First-principles data

Task: estimate the r2SCAN result for TaMo₅ (space group P4/mmm).
Answer: ρ_ab (phonon-limited, 300 K) 5.416 μΩ cm, ρ_ph(300 K) along c 6.039 μΩ cm, total EPC strength λ 0.296 and conduction-electron mean free path at 300 K 15.98 nm

Task: estimate the r2SCAN result for Co₂MnIn (space group Fm-3m).
Answer: crystallographic density D_x 8.825 g cm⁻³, mean NN distance 2.600 Å, lattice parameter a 6.004 Å and mean In-site bond distance (CN = 8) 2.600 Å

Task: estimate the r2SCAN+SOC result for TlGa₄AlP₆ (space group P3m1).
Answer: electron effective mass 0.28 m₀

In the lab, LiO (P63/mmc) shows an optical gap of 3.0 eV (powder, 295 K, UV/Vis diffuse reflectance).
Q: What does r2SCAN+D4 give for dilithium peroxide (space group C2/m)?
A: The computed electronic band gap is 3.30 eV.

Q: What does r2SCAN+rVV10 give for C54 RuAl₂ (remark: doubtful: it includes the strain energy of another functional's geometry)?
A: The ΔH_f is -0.77 eV per atom.

Task: estimate the PBEsol result for chalcopyrite CuBS₂.
Answer: Voigt–Reuss–Hill shear modulus 67.35 GPa, E_Hill 171.8 GPa, elastic tensor component C11 191.1 GPa, elastic tensor component C12 98.70 GPa, elastic tensor component C13 97.31 GPa and elastic tensor component C33 180.3 GPa

Q: What does HSE06 give for MnCo₅Sb (space group P4/mmm) (remark: doubtful)?
A: The volume per atom is 14.5 Å³ per atom.

Q: What does r2SCAN give for SbRhF₆ (space group R-3)?
A: The volume per atom is 14.6 Å³ per atom.